First-principles data

TaNb₃N₄ (100) in Imm2 (5.9 Å film) was studied in DFT-r2SCAN (remark: doubtful: it includes the strain energy of another functional's geometry), where its E_surf equals 2.81 J m⁻².
A freestanding sheet of C was studied in DFT-r2SCAN, where its electron work function equals 4.26 eV.
Within rev-vdW-DF2, HfZr2N3 in C2/m (remark: doubtful: it includes the strain energy of another functional's geometry) is found to have a formation energy from the elements of -1.97 eV/atom.
Within DFT-PBEsol, Si₅C₂Ge₂Sn in R3m is found to have a formation energy from the elements of 0.45 eV/atom.
Within PBE0@PBE, a freestanding sheet of Sn₂GeSi₃P₆ (remark: doubtful) is found to have an ionization potential of 6.36 eV.
Within PBE+D3(BJ), a neutral Ga-on-Te antisite (next to 1 Ga and 2 V) in GaVTe4 in P2/m (24-atom cell) is found to have a near-Fermi-level density of states (DOS, window half-width ≈ 0.4 eV) of 0.571 states/eV per atom, a spin polarisation in the vicinity of the Fermi level of -1.03 %, a total spin magnetic moment of the cell of 1.208 μ_B and a largest on-site spin moment of 1.511 μ_B.
Within DFT-PBEsol, the Sb_Ge defect in Cd₂SnGeO₆ in R3 (1 in 4) is found to have a unit-cell parameter a of 5.465 Å, a lattice constant c of 13.67 Å, an average distance from the dopant site to its 6 nearest neighbors of 2.007 Å and a lattice volume change on a per-atom basis of 3.409 %.
Within DFT-PBE, orthorhombic NiGe (001) (5.8 Å film) is found to have a mean NN distance of 2.350 Å, a film thickness (nucleus to nucleus) of 4.573 Å and a shortest interatomic distance d_min of 2.333 Å.
Within DFT-PBEsol, the (110) surface of TiMnZnPb in Pmm2 (9.4 Å film) (remark: doubtful) is found to have a net magnetic moment μ of 0.59 Bohr magnetons per atom.
B20 MnSi was studied in BLYP, where its near-Fermi-level density of states (DOS, window half-width ≈ 0.2 eV) equals 0.632 states/eV per atom, its spin polarisation in the vicinity of the Fermi level equals -45.22 % and its largest on-site spin moment equals 0.998 μ_B. As measured, it has an ordered moment of 0.4 μB (B20, for Mn, approximate, low-temperature helical phase).
Within DFT (LDA), Ta₂N (101̄0) in P3̄m1 (10.8 Å film) (remark: doubtful: it includes the strain energy of another functional's geometry) is found to have an E_surf of 3.62 J m⁻².
Within GLLB-SC, the (001) surface of Ruddlesden-Popper Ba2PbO4 in I4/mmm (6.6 Å film) is found to have a calculated E_gap of 3.21 eV. As measured, Ba2PbO4 (I4/mmm) has an optical gap of 1.45 eV (from a Tauc plot, at an unstated temperature, by diffuse reflectance, on a powder).
Within DFT-HSE06, In₂GaSbAs₂ (112̄0) in P3m1 (4.4 Å film) is found to have an ionization potential of 5.42 eV.
Within DFT-PBEsol, a (010) surface slab of Fe₂Co (about 8 Å thick ({110} on the underlying cubic axes)) is found to have a near-Fermi-level density of states (DOS, window half-width ≈ 0.2 eV) of 0.894 states/eV per atom, a spin polarisation in the vicinity of the Fermi level of -51.06 % and a largest on-site spin moment of 2.679 μ_B.
MgNiCr₂O₈ in C2/m was studied in DFT-PBEsol, where its net magnetic moment μ equals 0.17 Bohr magnetons per atom.
beta-MoSi₂ (0001) in P6₂22 (8.8 Å film) was studied in DFT-r2SCAN, where its electron work function equals 4.08 eV. In experiments on MoSi2 (I4/mmm), the work function is 4.73 eV.
The Zn_Pd defect (site 1 of 3) in PdPtGe in Pm (16.7% Zn) was studied in DFT-PBEsol, where its unit-cell parameter a equals 6.815 Å, its b equals 3.344 Å, its lattice constant c equals 6.854 Å, its average distance from the dopant site to its 11 nearest neighbors equals 2.753 Å and its lattice volume change on a per-atom basis equals -0.089 %.
FePt₂Ni₂ (101̄1) in R3̄m (4.6 Å film) was studied in DFT-PBEsol, where its mean NN distance equals 2.381 Å, its film thickness (nucleus to nucleus) equals 3.399 Å and its shortest interatomic distance d_min equals 2.348 Å.
Within DFT-PBEsol, L21 MnFe₂Si is found to have a unit-cell parameter a of 5.521 Å. In the lab, it shows a = 5.663 Å (L21, 298 K).
The Cs_Rb defect in Rb₂Pt₃S₄ in Fmmm (1 in 8) was studied in DFT-PBEsol, where its calculated widest band gap in the vicinity of the Fermi level equals 1.359 eV and its calculated highest occupied to lowest unoccupied eigenvalue gap equals 1.359 eV.
Within r2SCAN+rVV10, In₂Ga₄Se₃S₃ in Cm (remark: doubtful: it includes the strain energy of another functional's geometry) is found to have a formation energy from the elements of -0.71 eV/atom.
Within DFT-r2SCAN, the (001) surface of rock-salt PbTe in Fm-3m (19.7 Å film) is found to have an ionization potential of 4.84 eV. Experiment gives PbTe (Fm-3m) an ionisation energy of 4.9 eV (photoemission threshold).
Within PW91, the As_Se defect in a sheet of SnSeTe (25% As) is found to have a near-Fermi-level density of states (DOS, window half-width ≈ 0.4 eV) of 0.383 states/eV per atom.
Within rigid-ion Morse (force field), BaSrZrSnO6 in Pmmm (remark: doubtful: the cell and its end members may not have kept one structure) is found to have an excess enthalpy over a mechanical mixture of P4/mmm Ba₂ZrSnO₆ and P4/mmm Sr₂ZrSnO₆ of 0.452 meV per atom.